Calculations on Nb₂RuCu [P4/mmm] with MACE-MPA-0 (machine-learned potential) yield a formation energy per atom of -0.03 eV atom⁻¹. Calculations on MgCd₂SnO₄ [P3m1] with revTPSS yield a theoretical VBM–CBM gap of 0.00 eV. Calculations on ordered Zr₀.₅Ti₄.₅Ge₃ [Amm2] (under biaxial strain of +0.8% in the (010) plane) with PET-OMat-S (machine-learned potential) yield a strain energy E_s of 1.444 meV atom⁻¹ and an average in-plane stress (tensile positive) of 1.715 GPa. With MACE-MPA-0 (machine-learned potential), we obtain for In₅AlP₆ [Cm] an average volume per atom of 25.6 Å3/atom. Calculations on rutile TiO₂ [P4₂/mnm] (+1.5% strain applied along the [001] axis) with WC yield an average volume per atom of 10.4 Å3/atom. Measurements on unstrained TiO2 (P42/mnm) find a volume of 10.39 Å³/atom (diffraction). Calculations on Mo4Se4TeS3 [Cm] with PBE+D3(BJ) yield an a-axis lattice constant of 26.09 Å, a b of 3.256 Å, a unit cell dimension c of 5.621 Å, a volumetric mass density of 6.578 g cm⁻³, an average nearest-neighbor distance of 2.488 Å and a conventional unit cell angle β of 102.4 degrees. With MACE-MPA-0 (machine-learned potential), we obtain for Zr2Nb4C3N3 [P3m1] a min. optical phonon freq. at Γ (imag. as negative) of 80.11 cm-1. With PBEsol, we obtain for Zr₂TaCo₂Si₃ [Cmc2₁] (under biaxial strain of -0.8% in the (001) plane) an a-axis lattice constant of 3.703 Å, a b of 9.791 Å, a unit cell dimension c of 12.71 Å, a volumetric mass density of 8.154 g cm⁻³, an average nearest-neighbor distance of 2.399 Å and a shortest Zr–neighbor distance in the first coordination shell of 2.637 Å. Calculations on ordered GaSe₀.₆₂₅S₀.₃₇₅ [P3m1] (under biaxial strain of -3% in the (0001) plane) with PBE+D3(BJ) yield an a-axis lattice constant of 3.595 Å, a unit cell dimension c of 31.92 Å, a volumetric mass density of 4.875 g cm⁻³, an average nearest-neighbor distance of 2.395 Å, a shortest Ga–neighbor distance in the first coordination shell of 2.342 Å and a longest Ga bond length in the first coordination shell of 2.447 Å. With LDA, we obtain for cubic LaCoO3 [Pm-3m] (at 2.5 GPa) (remark: doubtful: the result may owe much to the strain of another method's geometry) a magnetic moment per atom of 0.31 μB per atom. Experimentally, LaCoO3 (phase not stated) has a saturation moment per atom of 0.14 μB (epitaxial film under tensile strain). With r2SCAN, we obtain for AgCu2Au [P3m1] a near-Fermi-level density of states (DOS, window half-width ≈ 0.2 eV) of 0.271 states/eV per atom and a Fermi-surface average of v_F of 11.86 10⁵ m/s. Calculations on In₂Bi₂Te₃ [R3̄m] with LDA (VWN) yield a near-Fermi-level density of states (DOS, window half-width ≈ 0.2 eV) of 0.400 states/eV per atom. Calculations on ZnF₂ [Fm3̄m] with revPBE yield an average volume per atom of 11.2 Å3/atom. Experiment gives ZnF2 (P42/mnm) a volume of 11.56 Å³/atom (293 K, diffraction). With PBEsol, we obtain for ordered W₀.₅Mo₀.₅N [Cm] a theoretical VBM–CBM gap of 0.00 eV. With PET-OMat-S (machine-learned potential), we obtain for Al₃PAsSb [Cm] a Hill shear modulus of 35.09 GPa and an E_Hill of 88.75 GPa. Calculations on ZrSi₅N₈ [Pm] with HSE06@PBE yield a theoretical lowest direct band-gap energy E_dir of 4.208 eV. With r2SCAN, we obtain for WSnSi [Cm] a mean bond length between the Sn site and its 10 nearest neighbours of 2.867 Å. With LDA, we obtain for GaB₂N₂As [Cm] (under biaxial strain of +1.2% in the (001) plane) (remark: doubtful) a hole effective mass (harmonic mean over directions) of 0.310 mₑ. With PBE, we obtain for Sn₇Ge₃Si₂ [P3m1] an a-axis lattice constant of 4.403 Å, a unit cell dimension c of 21.68 Å, a volumetric mass density of 5.043 g cm⁻³ and an average nearest-neighbor distance of 2.630 Å. Calculations on a 2D form of ordered Sn₀.₇₅Ge₀.₂₅S₀.₂₅Se₁.₇₅ with PBE (remark: doubtful) yield an effective mass of electrons of 0.36 mₑ. Calculations on H₂CoO₂ [P3̄m1] with rev-vdW-DF2 yield a volumetric mass density of 4.000 g cm⁻³, an average nearest-neighbor distance of 1.202 Å, an a-axis lattice constant of 3.118 Å, a unit cell dimension c of 4.583 Å and a mean bond length between the Co site and its 6 nearest neighbours of 2.092 Å. In experiments on it, the density is 3.81 g/cm³ (β, C6 type) and a = 3.19, c = 4.66 Å (brucite type). With PET-OMat-S (machine-learned potential), we obtain for BiPSe4 [Cmcm] an average volume per atom of 32.5 Å3/atom. With rev-vdW-DF2, we obtain for Pd2GeSi [Pmc21] (+1.5% biaxial strain in the (001) plane) a near-Fermi-level density of states (DOS, window half-width ≈ 0.2 eV) of 0.259 states/eV per atom. Calculations on a 2D form of Bi₂Te₂Se (biaxial strain ε_∥ = +1.5%) with r2SCAN yield an effective mass of electrons of 0.10 mₑ. With PBEsol, we obtain for ordered Sn₀.₇₅Si₀.₂₅ [P4̄m2] (+1.6% strain applied along the [110] axis) an average volume per atom of 30.9 Å3/atom. With LDA, we obtain for CdSn2ZnO4 [P4mm] (at 2 GPa) a theoretical lowest direct band-gap energy E_dir of 1.172 eV. With WC, we obtain for cubic CaTiO3 [Pm-3m] a theoretical lowest direct band-gap energy E_dir of 2.356 eV. When CaTiO3 (orthorhombic perovskite, Pnma) is measured, the smallest direct gap is 3.5 eV (Gamma-Gamma, approximate). Calculations on Sr₂MnS₄ [I4/mmm] with WC (remark: doubtful: it includes the strain energy of another functional's geometry) yield a formation energy per atom of -1.54 eV atom⁻¹. With PET-OMat-S (machine-learned potential), we obtain for PbSnGe₂ [P4̄m2] (remark: without LO-TO splitting) a highest Γ-point phonon frequency of 203 cm-1. Calculations on zinc-blende ZnS [F4̄3m] with HSE06 yield a theoretical lowest direct band-gap energy E_dir of 3.161 eV. In the lab, it shows a band gap of 3.7 eV (zincblende, 300 K). Calculations on La₂ScFeO₆ [R3̄] (under 5 GPa) with PBE yield a magnetic moment per atom of 0.48 μB per atom. With PBEsol, we obtain for RuCoAl [Cmcm] (under biaxial strain of +3% in the (001) plane) a longest Ru bond length in the first coordination shell of 2.994 Å and a (001) out-of-plane strain of -1.913 %.